With HISS, we obtain for Cd3Hg2SSe4 (R3m) a computed band gap of 0.93 eV.
With r2SCAN+D3(BJ)-ATM, we obtain for Ca₂CdWO₆ (R3) a static dielectric constant of 17.2.
Calculations on Ba₃Cd₃SbAs₂H₃ (R3) with PBEsol (remark: doubtful) yield a mean electronic relative permittivity of 11.71 and a long-wavelength refractive index (mean over directions) of 3.422.
With PET-OMAD-S (machine-learned potential), we obtain for Zr₃N₄ (C2/m) (remark: without LO-TO splitting) a highest zone-center phonon of 732 cm-1.
Calculations on B₅Bi₂As₂Sb (R3m) ((0001) biaxial strain, ε = +1%) with B1WC yield a computed band gap of 1.14 eV.
With HSE06, we obtain for Au₂HgGeS₂Se₂ (C2) a volume of 30.1 Å³/atom.
With HISS, we obtain for ordered ZrIn₀.₅Al₀.₅ (P4/mmm) ((100) biaxial strain, ε = +1%) (remark: without LO-TO splitting) a highest zone-center phonon of 300 cm-1.
With PBEsol+D3, we obtain for Sr6As3P (Cm) (remark: doubtful: it includes the strain energy of another functional's geometry) an energy of mixing from Sr3P2 and Sr3As2 in the P-3m1 structure of 2.019 meV/atom.
With evGW@r2SCAN, we obtain for Sc₂Se₂Te (Immm) ((100)-plane biaxial strain: +1.5%, cell clamped out of plane) a computed smallest direct gap of 3.126 eV.
With r2SCAN, we obtain for PtTe (Cmcm) a volume of 22.3 Å³/atom. Experiment gives PtTe (P63/mmc) a volume of 19.93 Å³/atom (diffraction).
Calculations on AgCd₂GaO₄ (I4̄2m) with r2SCAN+rVV10 yield a density of states within about 0.2 eV of the Fermi level of 0.189 states/eV per atom.
Calculations on Cs₂CdGeCl₆ (Fm3̄m) with WC yield a formation energy of -1.62 eV/atom.
Calculations on ordered AlSe₀.₂₅S₀.₇₅ (Cm) with r2SCAN+D3(BJ) yield a formation energy of -0.99 eV/atom.
With HSE06, we obtain for MgHgZn₂Te₄ (P4̄m2) (at the lattice parameters of CdHgZn₂Te₄) a computed band gap of 1.55 eV.
Calculations on Ti₈Fe₂ZnCd (I4/mmm) with AM05 yield a formation energy of -0.20 eV/atom.
With HSE06, we obtain for Au3VSSe3 (R3m) a formation energy of -0.32 eV/atom.
With r2SCAN, we obtain for Hf4BN (Cmmm) a resistivity at 300 K of 38.3 μΩ cm.
With HSE06, we obtain for Ag₃AsSe₄ (P4̄3m) ((111) biaxial strain, ε = -0.8%) a volume of 26.4 Å³/atom.
With PBEsol, we obtain for Ag₂AuIn (P4/mmm) an elastic constant C13 of 98.41 GPa, an elastic constant C33 of 135.7 GPa, an elastic constant C44 of 35.47 GPa, a Drude plasma energy (mean over directions) of 8.367 eV, a Drude plasma energy (in the basal plane) of 8.608 eV and a Drude plasma energy (along c) of 7.861 eV.
Calculations on Pb₄Zn₂Se₃Te₃ (Cm) with PBEsol yield a formation energy of -0.36 eV/atom.
With r2SCAN, we obtain for ordered Cd₀.₈Zn₀.₂Te (R3m) a volume of 33.9 Å³/atom.
With PBEsol, we obtain for β-Ga₂O₃ an elastic Debye temperature of 533.2 K. In experiments on Ga2O3 (C2/m), the Debye temperature is 562 K (single crystal, from elastic constants measured by resonant ultrasound spectroscopy).
With PBEsol, we obtain for RbNaLi₂Se₂ (P4mm) a hole mass (harmonic mean over directions) of 0.896 m_e, a shear modulus (Hill average) of 12.48 GPa, a Young's modulus (Hill average) of 31.65 GPa, an elastic constant C11 of 54.50 GPa and an elastic constant C12 of 5.37 GPa.
With r2SCAN, we obtain for La₆MoO₁₂ (R3̄) (remark: without LO-TO splitting) a highest zone-center phonon of 722 cm-1.
With MACE-MPA-0 (machine-learned potential), we obtain for Zr3Ti2Cu (P4/mmm) a highest zone-centre vibration of the computed cell of 192.3 cm⁻¹.
Calculations on BiSbSe₂Te (P2₁/m) with r2SCAN+D3(BJ) yield a shortest distance from Sb to its first shell of neighbours of 2.661 Å and a longest distance from Sb to its first shell of neighbours of 2.760 Å.
With DD-RSH-CAM, we obtain for Cs₂Ac₂SeS₃ (Pm) ([100] axis strained uniaxially by -0.8%) a computed band gap of 4.26 eV.
Calculations on CaAg2Ge2 (I4/mmm) (+2% uniaxial strain along [110]) with WC yield a lowest optical phonon at the zone centre (negative if imaginary) of 52.45 cm⁻¹.
Calculations on In₄Al₂As₃P₃ (P3m1) with PBEsol yield a bulk modulus of 66 GPa.
Calculations on BeCu₂SnTe₄ (I4̄) ([100] axis strained uniaxially by -2.4%) with r2SCAN yield a volume of 26.9 Å³/atom.
With HSE06, we obtain for Eu₂PdPtGe₆ (Amm2) a density of states within about 0.4 eV of the Fermi level of 0.289 states/eV per atom, a spin polarisation near the Fermi level of 2.00 % and a largest spin moment on one atom of 6.957 μB.
Calculations on Mg₃BN₃ (P4/mmm) ([110] axis strained uniaxially by -1.2%) with rSCAN yield a volume of 10.5 Å³/atom. In experiments on unstrained Mg3BN3 (P63/mmc), the volume is 12.46 Å³/atom (diffraction).